DFT results

According to linear response in r2SCAN, Y4NiS3 in P2/c has an electron-phonon coupling λ of 0.28.

At the r2SCAN+rVV10 level, YNi2Si2 in I4/mmm shows a ratio of the second-greatest to the greatest of the three principal plasma energies of 0.78, a share of sunlight that a flat surface absorbs of 42 %, a transmittance of daylight through a film 10 nm thick of 43 %, a plasmonic quality −ε1/ε2 at 633 nm of 0.13, a reflectance at 633 nm of 48 % and a contrast of the reflectance between polarisations at 633 nm of 10 points.

At the derived from AMSET without the carriers' screening of phonons (r2SCAN's bands fitted to HSE06's, with spin-orbit coupling), and from the phonons' Boltzmann equation (r2SCAN+rVV10) level, Cd4TeSeS2 in I-42m shows a peak figure of merit with electrons at 300 K for the calculated lattice of 0.0178.

At the Boltzmann equation in r2SCAN level, Tm2AlS in Cmcm shows a share of the lattice thermal conductivity that is tunnelling between modes at 300 K by the Boltzmann equation in r2SCAN of 1.15 % and a mean width of the phonons, as a share of their frequency, at 300 K by the Boltzmann equation in r2SCAN of 1.24 %.

At the r2SCANh level, Mg2Si2Sb3P in C2 shows a calculated band gap of 1.5 eV.

According to r2SCAN+U, NaLuCu6O8 in Pm-3 has an energy of formation of -1.4 eV/atom.

According to DFT-r2SCAN, MgZr8 in Cmcm (spin-orbit: if heavy) has a logarithmic mean energy of the phonons that couple in r2SCAN, with any correction for spin-orbit coupling of 13.7 meV, a London penetration depth without defects in r2SCAN, with any correction for spin-orbit coupling of 110 nm, a coherence length without defects in r2SCAN, with any correction for spin-orbit coupling of 109 nm, a spread of the superconducting gap over the Fermi surface in r2SCAN, with any correction for spin-orbit coupling of 43 %, a product of λ and the phonons' mean square energy in r2SCAN, with any correction for spin-orbit coupling of 137 meV² and a depairing current density without defects of 7.62 MA/cm².

At the DFT-r2SCAN level, the (010) surface of Nd2Co2In in Cmmm shows a surface energy of 1.0 J/m2.

At the r2SCAN+rVV10 level, AgInSeS in Cc shows a net moment of 0.0 μB/atom.

At the Meep, on r2SCAN level, ordered ScSe0.8S0.2 in I4/m shows a wire-grid extinction ratio at 365 nm of 6.7 dB and a wire-grid transmittance at 365 nm of 80 %.

According to r2SCAN+rVV10, the Y4O4S3 (100) surface in Amm2 has a surface energy of 1.3 J/m2.

According to DFT-r2SCAN, the Th4B2C5 (111) surface in C2/m has a work function of 2.7 eV.

According to r2SCAN with the gap of HSE06, with independent particles, LiTiSi2O6 in C2/c has a film's extinction coefficient k at 193 nm of 0.00 and a film's refractive index n at 193 nm of 1.88.

According to DFT-r2SCAN, the ordered Hf0.5Zr0.5O2 (11-1) surface in P-1 has a surface energy of 1.4 J/m2.

At the r2SCAN+rVV10 level, Y5SnTe4 in I4/m shows a volume of 29 Å³/atom.

According to linear response in r2SCAN, CaYCu3 in Cmcm has an electron-phonon coupling λ in r2SCAN, with any correction for spin-orbit coupling of 0.52.

In the lab, NaFeO2 (R-3m) shows a saturation moment per atom of 1.25 μB (in a saturating field, pulsed-field magnetization to 25 T). According to r2SCAN+U, sodium ferrite (NaFeO2) in I-42d has a net moment of 0.0 μB/atom.

At the HSE06 with spin-orbit coupling level, SnH6S2Cl6 in P213 shows a band gap with spin-orbit coupling in HSE06 of 3.85 eV, a spin splitting at the valence edge in HSE06 of 0.000 meV, a spin splitting at the conduction edge in HSE06 of 0.000 meV, a linear coefficient of the conduction edge's spin splitting in HSE06 of 0.00 eV Å, a share of Rashba's pattern in the conduction edge's spins in HSE06 of 0.00 % and a valley splitting of the valence edge in HSE06 of 0.000 meV.

At the r2SCAN+rVV10 level, KAsTe2 in C2 shows a volume of 35 Å³/atom.

According to DFT-r2SCAN, the LiCaNi2Ge2 (011) surface in Pmn21 (non-spin-polarized) has a surface energy of 0.8 J/m2.

At the DFT-r2SCAN level, Zn4Sn2O7(O3) in Imm2 shows a volume of 16 Å³/atom.

According to DFT-r2SCAN, La5Te7 in C2/m has a bulk modulus of 46 GPa.

As measured, ZrS2 (P-3m1) has a density of 3.87 g/cm³ (C6 (CdI2 type), 298 K). According to optB86b-vdW, 1T-zirconium disulphide has a density of 3.83 g/cm³ and an energy above competing phases of -40 meV/atom.

At the DFT-r2SCAN level, Th3Hg2C in Pmmn shows a net moment of 0.0 μB/atom.

At the DFT-r2SCAN level, NaLuO2 in R-3m shows a volume of 13 Å³/atom.

At the DFT-r2SCAN level, the Sc2Ni3Be (01-12) surface in R-3m (non-spin-polarized) shows a work function of 3.6 eV.

According to DFT-HSE06, SbO(AsO4) in P212121 has a calculated band gap of 4.0 eV.

According to DFT-r2SCAN, NaZr3N4 in R-3m has a root-mean-square Fermi velocity of 5.29 10⁵ m/s, a plasma frequency along a of 3.83 eV, a plasma frequency along b of 3.83 eV and a plasma frequency along c of 0.73 eV.

According to PBEsol+U, on the structure from r2SCAN+U, of the electrons alone, at long wavelengths, Sr5Mn5O13 in P4/m has a birefringence of 0.172 and a refractive index of 2.740.

At the r2SCAN+rVV10 level, Sc3Bi2Te in C2/m shows a bulk modulus of 67 GPa.

According to DFT-r2SCAN, Sr2RhGe in R3m has a phonon-limited resistivity at 300 K along the best direction in r2SCAN of 26.12 μΩ cm, a ratio of the highest to the lowest resistivity by direction in r2SCAN of 4.37, a phonon-limited resistivity at 77 K by Ziman's formula in r2SCAN of 7.22 μΩ cm, a rise of the phonon-limited resistivity with temperature at 300 K in r2SCAN of 0.346 % per K, a Drude lifetime of the electrons at 300 K in r2SCAN of 8.3 fs and a plasma energy in r2SCAN of 4.09 eV.

According to DFT-r2SCAN, Nb4Co4Si7 in I4/mmm has a bulk modulus of 227 GPa.